{"compound": "ferroelectric LiTaO3", "space_group": "R3c", "system": "r2SCAN-optimized structure", "method": "QSGW", "calculated smallest direct gap [eV]": 7.13, "experiment": "smallest direct gap = 4.9 eV (298 K)"}
{"compound": "Nb3Ir", "space_group": "Pm-3n", "method": "rev-vdW-DF2", "formation energy from the elements [eV atom⁻¹]": -0.4}
{"compound": "cubic CoSe2", "method": "rVV10", "formation energy from the elements [eV atom⁻¹]": -0.2, "experiment": "formation enthalpy = -92.5 kJ/mol, or -0.32 eV/atom (298.15 K, from cell measurements at 343 to 431 K, electrochemical cell)"}
{"compound": "β-Ag8SnSe6", "method": "HSE06+D3", "remark": "it relaxed far from the starting structure", "formation energy from the elements [eV atom⁻¹]": -0.2, "experiment": "formation enthalpy = -320.4 kJ/mol, or -0.2214 eV/atom (298 K, EMF)"}
{"compound": "cotunnite-type PbBr2", "space_group": "Pnma", "method": "BEEF-vdW", "average volume per atom [Å3/atom]": 40, "experiment": "volume = 30.34 Å³/atom (diffraction)"}
{"compound": "Bi3FeMo2O12", "space_group": "C2/c", "method": "r²SCAN", "spin moment of iron [μB]": 3.74}
{"compound": "Na3WO4Cl", "space_group": "P4/nmm", "method": "HSEsol", "calculated smallest direct gap [eV]": 6.27}
{"compound": "CrOCl", "space_group": "Pmmn", "method": "revTPSS", "remark": "it relaxed far from the starting structure", "lattice parameter along the a axis [Å]": 3.170, "length of lattice vector b [Å]": 3.883, "unit-cell parameter c [Å]": 9.460, "experiment": "a = 3.179 Å (on the paper's own axes)"}
{"compound": "1T-TiTe2", "space_group": "P-3m1", "system": "on the r2SCAN+rVV10 structure", "method": "HSE06 with spin-orbit coupling", "calculated band gap [eV]": 0.0, "experiment": "band gap = 0 eV (metallic, no gap)"}
{"compound": "ZnB12O14(OH)10", "space_group": "P21/c", "method": "r²SCAN", "lattice parameter along the a axis [Å]": 11.516, "length of lattice vector b [Å]": 8.577, "unit-cell parameter c [Å]": 8.665, "β [deg]": 102.39}
{"compound": "LuNiC2", "space_group": "Amm2", "method": "r²SCAN", "average volume per atom [Å3/atom]": 11}
{"compound": "YbAs", "space_group": "Fm-3m", "method": "PBE+D3", "bulk modulus B0 [GPa]": 64, "experiment": "bulk modulus = 85 GPa (295 K, synchrotron powder X-ray diffraction under pressure)"}
{"compound": "cubic Tl2Cd2(SO4)3", "method": "optB88-vdW", "formation energy from the elements [eV atom⁻¹]": -1.4}
{"compound": "Li3N", "space_group": "P6/mmm", "method": "PBE", "formation energy from the elements [eV atom⁻¹]": -0.4, "experiment": "formation enthalpy = -164.56 kJ/mol (298 K)"}
{"compound": "ZnO", "system": "r2SCAN-optimized structure", "method": "r²SCAN with independent particles and G0W0's gap", "electronic contribution to the dielectric constant": 3.66, "experiment": "electronic permittivity = 3.7 (wurtzite, 298 K)"}
{"compound": "KSb5S8", "space_group": "Pc", "method": "r²SCANh", "formation energy from the elements [eV atom⁻¹]": -0.5}